Simulation summary

Crystal, Space group, Case, Method, Result, lab value
Hf2ZrTiO8, P-4m2, 6 GPa, PET-MAD-S 1.6 (machine-learned potential), volume per atom 10.5 Å3/atom, -
K2CuAs, Cmcm, 4.5 GPa, PBE, computed bandgap 1.16 eV, -
Fe3CoB4, Imm2, +1% axial strain along [100] at fixed cross-section, PBE, mean distance to the closest neighbouring atom 1.968 Å; minimum distance from B to its nearest neighbors 1.799 Å; distance from boron to the furthest atom in its first coordination sphere 1.809 Å, -
Fe3Ge, Pm-3m, -, PBEsol, volume per atom 11.6 Å3/atom, Fe3Ge (P63/mmc): volume = 12.21 Å³/atom (diffraction)